DFT results

Formula  Space group  Case  Theory  Remark  Volume [Å³ per atom]  measured
Li4TiO4  Cmcm  +1% uniaxial deformation along [001]  rigid-ion Morse (force field)  -  10.2  -
ordered W0.75Mo0.25S0.5Se1.5  Pm  +3% uniaxial deformation along [010]  GFN1-xTB (tight binding)  -  18.9  -
MgZn2O3  F222  -  AM05  -  12.0  -
ordered Sn0.25Ge0.75S0.5Se0.5  Pm  +1.2% uniaxial deformation along [010]  rev-vdW-DF2  -  23.2  -
YSc2N3  C2/m  +0.75% uniaxial strain along [010]  PET-OMat-S (machine-learned potential)  -  12.7  -
2H-AgAlO2  -  (0001) biaxial strain, ε = +1.5%  DFT (PBEsol)  -  11.2  unstrained AgAlO2 (P63/mmc): volume = 11.09 Å³/atom (diffraction)
ordered W0.5Mo0.5Co3  P-6m2  (0001) biaxial strain, ε = +0.5%  PET-OMat-S (machine-learned potential)  -  11.6  -
AuTe2I  Pmma  (010) biaxial strain, ε = +3%  MACE-MPA-0 (machine-learned potential)  -  35.5  unstrained AuTe2I (Pmma): volume = 30.24 Å³/atom (diffraction)
La2CoNi7Zn2  P-6m2  -  PET-OMat-S (machine-learned potential)  -  14.8  -
HfSn3O8  Pmmm  (010) biaxial strain, ε = +3%  DFT (PBEsol)  -  12.9  -
CrMoN2  P-3m1  -  rSCAN  -  9.0  -
Fe2Ir3PdNi2  Pmm2  -  DFT (PBE)  not the ground state  13.2  -